We ran r2SCAN+rVV10 on substitutional arsenic on the silicon site (As$_{Si}$) in Ta$_{2}$Si in I4/mcm (1 in 8) and found that its substitution energy is 0.88 eV.
In experiments on the (111) surface of Cu2O (Pn-3m), the ionisation energy is 5.78 eV ((111) face, 90 K, 6 eV laser photoemission). We ran PBE+U on a (111)-oriented surface of Cu$_{2}$O in Pn-3m (9.7 Å film) and found that its valence band maximum below the vacuum level is 4.97 eV.